Computed values

[r²SCAN] tetragonal KIr2Ge2 [I4/mmm]: volume = 20 Å^3/atom
[r²SCAN] rhombohedral CsNdTe2 [R-3m]: volume = 42 Å^3/atom; vs expt.: volume = 40.78 Å³/atom (diffraction)
[HSE] monoclinic AgGeBr3·H2O [Cc]: volume = 31 Å^3/atom
[r²SCAN] CsSc4Zr3N8 [R-3m]: volume = 13 Å^3/atom
[r²SCANh] cubic HoPdSb [F-43m]: volume = 23 Å^3/atom
[r²SCAN] 2H-VS2: volume = 19 Å^3/atom
[GGA-PBEsol] cubic Y3Al [Pm-3m]: volume = 26 Å^3/atom
[r²SCAN] tetragonal Nb5B2HSe [I4/mcm]: volume = 13 Å^3/atom
[r²SCAN] tetragonal ScNb2Os4Al [P4/mmm]: volume = 15 Å^3/atom
[r²SCAN] tetragonal BeGa2SiN4 [I-4]: volume = 10 Å^3/atom
[r²SCAN] wurtzite GaAs: volume = 23 Å^3/atom; vs expt.: GaAs (F-43m): volume = 22.59 Å³/atom (diffraction)
[r²SCAN+U] orthorhombic LiAlCr2V2O8 [Imm2]: volume = 10 Å^3/atom
[r²SCAN+rVV10] orthorhombic CsAgHfTe3 [Cmcm]: volume = 33 Å^3/atom
[r²SCAN+U] monoclinic BaSrCoUO6 [P21]: volume = 14 Å^3/atom
[HSE] triclinic Sr16Co7PdMo8O48 [P-1]: volume = 12 Å^3/atom
[r²SCAN] cubic Ba3Ir4Zn4 [I-43m]: volume = 22 Å^3/atom